First-principles data

According to PET-MAD-S 1.6 (machine-learned potential), tetragonal RbSrInP2 (#115) has a bulk modulus of 20 GPa.
According to PBE, α-quartz SiO2 has an E_f of -2.79 eV atom⁻¹. Experiment gives SiO2 (P3121) a formation enthalpy of -910.9 kJ/mol (low quartz (α-quartz), 298 K).
According to PBEsol, tetragonal Fe4Co3Pt (#123) (at the lattice parameters of Fe4Co3Ni) has a ⟨d_NN⟩ of 2.406 angstrom and an average distance from the Pt site to its 8 nearest neighbors of 2.576 angstrom.
At the PBEsol level, tetragonal Nb2S5 (#139) shows an E_f of -0.49 eV atom⁻¹.
At the r2SCAN level, 4H-Ge (#194) shows a second-order elastic constant C33 of 172.2 GPa, a second-order elastic constant C44 of 47.11 GPa, a ν_H of 0.200, a Vickers hardness H_V from an empirical formula of 8.401 GPa, a longitudinal wave velocity of the polycrystalline aggregate of 5.302 km s⁻¹ and a transverse elastic wave velocity in the polycrystal of 3.247 km s⁻¹. Experimentally, Ge (Fd-3m) has a Knoop hardness of 7.65 GPa and a longitudinal speed of sound of 5.5 km/s (single crystal). Experimentally, Ge (cubic, Fd-3m) has a Poisson's ratio of 0.278 and a transverse speed of sound of 3.2 km/s.
At the EAM (force field) level, L10 FeNi (-2% uniaxial strain parallel to [110]) shows a lowest optical phonon frequency at Γ (imaginary shown as negative) of 338.2 cm⁻¹.
According to r2SCAN, monoclinic Mg2Cd2CaZnS6 (#8) has a calculated E_g (direct) of 2.643 eV.
At the PBE level, GaIn3N4 (Pm) (-1% biaxial strain in the (001) plane) shows a mean atomic volume of 14.8 Å³/atom.
According to HSE06, monoclinic CdZn3O4 (#6) has a calculated band gap of 1.92 eV. Experiment gives CdZn3O4 (alloy, P63mc) a band gap of 2.46 eV (film, near-band-edge luminescence).
According to PBE, CdZn5O6 (Cm) (+2% uniaxial strain along [100]) has a hole conductivity effective mass (directional harmonic mean) of 0.289 m0, an E(ε) − E(0) of 1.531 meV atom⁻¹ and a uniaxial stress (tension positive) of 2.075 GPa.
According to PET-OMat-S (machine-learned potential), L10 CoNi has a mean atomic volume of 10.8 Å³/atom.
At the MACE-MPA-0 (machine-learned potential) level, hexagonal HfTa8AlC6 (#187) shows a second-order elastic constant C44 of 62.75 GPa.
At the PBEsol level, hexagonal Rb4CuPBr3 (#187) (pressure: 0.5 GPa) shows a DOS near E_F (about ±0.2 eV) of 0.230 states/eV per atom, a spin polarization near the Fermi level of 8.99 % and a maximum local spin moment of 0.052 μB.
At the PBE+D3(BJ) level, trigonal In2Ga2SSe3 (#156) (+1% uniaxial strain parallel to [1-100]) shows a lattice parameter a of 3.878 angstrom, a cell length c of 16.13 angstrom, a density of 5.076 g/cc, a ⟨d_NN⟩ of 2.543 angstrom, a shortest center-to-vertex distance in the In coordination polyhedron of 2.621 angstrom and a longest In–neighbour distance in the first coordination sphere of 2.626 angstrom.
According to PBE, trigonal Na2LiFeF6 (#164) has a mean atomic volume of 13.4 Å³/atom.
At the CHGNet 0.3.0 (machine-learned potential) level, orthorhombic Pb2HfSnO6 (#25) (ε_biax = +2.4% in the (001) plane) shows an E(ε) − E(0) of 9.185 meV atom⁻¹ and a ⟨σ_∥⟩ (tension positive) of 4.174 GPa.
At the PBE level, hexagonal Er5Co3B (#193) shows a mean atomic volume of 19.7 Å³/atom.
At the PET-OMat-S (machine-learned potential) level, monoclinic YSc7N8 (#10) shows a Hill shear modulus of 143.3 GPa and a Hill Young's modulus E_H of 342.4 GPa.
At the r2SCAN level, O3-NaRuO2 shows a total magnetic moment per atom of 0.25 μ_B/atom.
At the PBEsol level, Li2GaAlO4 (C2/m) shows a lattice parameter a of 9.686 angstrom, a lattice parameter b of 2.856 angstrom, a cell length c of 4.960 angstrom, a density of 4.288 g/cc, a ⟨d_NN⟩ of 1.976 angstrom and a conventional unit cell angle β of 99.74 °.
According to r2SCAN, fcc Co has an elastic Debye temperature θ_D of 518.6 K. In the lab, Co (Fm-3m) shows a Debye temperature of 410 K (cubic).
At the PBE level, w-BN (ε_biax = +3% in the (0001) plane) shows a lowest optical phonon frequency at Γ (imaginary shown as negative) of 467.5 cm⁻¹ and an average high-frequency dielectric constant of 4.675. Measurements on unstrained BN (phase not stated) find an electronic permittivity of 4.5 (optical dielectric constant).
According to PET-MAD-S 1.6 (machine-learned potential), AlB3N4 (P3m1) (-2% biaxial strain in the (11-20) plane) has a mean atomic volume of 6.8 Å³/atom.
At the PBE level, 211 MAX phase Nb2AlC shows a mean atomic volume of 14.6 Å³/atom.
According to GW (G₀W₀@PBE), marcasite-type RuAs2 has a calculated band gap of 0.81 eV. Measurements on it find an optical gap of 0.8 eV (powder, 295 K, approximate, diffuse reflectance).
At the PW91 level, MnNiInSn (F-43m) shows a DOS near E_F (about ±0.2 eV) of 0.428 states/eV per atom, an avg. Fermi velocity v_F of 5.036 10⁵ m/s, a spin polarization near the Fermi level of 30.57 % and a maximum local spin moment of 3.946 μB.
At the PW91 level, orthorhombic ZrSiSe4 (#65) shows a DOS near E_F (about ±0.2 eV) of 0.180 states/eV per atom.
According to PBEsol, tetragonal IrCu2 (#139) (ε_biax = -0.5% in the (110) plane) has a calculated band gap of 0.00 eV.
According to PBE+U, cubic Cu2S (#224) has a bulk modulus of 55 GPa.
According to PBE, monoclinic SnSi5Ge6 (#6) (-0.8% uniaxial strain parallel to [100]) has a mean atomic volume of 23.0 Å³/atom.
At the PBE level, orthorhombic TaNbO5 (#63) shows an E_f of -2.68 eV atom⁻¹.
According to LDA, hexagonal diamond Si (#194) has a hole conductivity effective mass (directional harmonic mean) of 0.268 m0. As measured, Si (Fd-3m) has a hole mass of 0.54 m_e.